Simulation summary

rhombohedral ZnCN2 in R-3m was studied in rVV10, where its G_VRH equals 31.54 GPa, its Young's modulus E in the Hill approximation equals 86.52 GPa, its highest Γ-point phonon frequency of the simulation cell equals 1992 cm-1 and its Poisson's ratio (Voigt–Reuss–Hill average) equals 0.371.
rhombohedral Na5H4F in R-3m was studied in PET-MAD-S 1.6 (machine-learned potential), where its K0 equals 24 GPa.
Within r2SCAN, rhombohedral PbSn2Cu3 in R32 (on the lattice of Ir3Sn2Pb) is found to have an average nearest-neighbor distance ⟨dNN⟩ of 2.685 Å and a mean distance d_avg of the 8 nearest atoms from the Cu site of 2.753 Å.
tetragonal AuRuMo in I4mm was studied in HSE06, where its mean atomic volume equals 15.5 A^3/atom.
triclinic AlGdTe2 in P1 was studied in HSE06, where its computed band gap equals 0.00 eV.
When Cu3N (cubic anti-ReO3, Pm-3m) is measured, the highest zone-centre phonon is 629.1 cm⁻¹ (film, FTIR reflectivity and transmissivity). hexagonal Cu3N in P6322 was studied in r2SCAN (remark: without LO-TO splitting), where its maximum zone-center phonon frequency (no LO-TO splitting) equals 514 cm-1.
Within rev-vdW-DF2, rhombohedral ordered Cd0.5Hg0.5S0.5Te0.5 in R3m is found to have a mean atomic volume of 31.2 A^3/atom.
When TaGe2 (P6222) at ambient pressure is measured, the volume is 15.79 Å³/atom (diffraction). C40 TaGe2 (at 10 GPa) was studied in MS-PBEl, where its mean atomic volume equals 15.1 A^3/atom.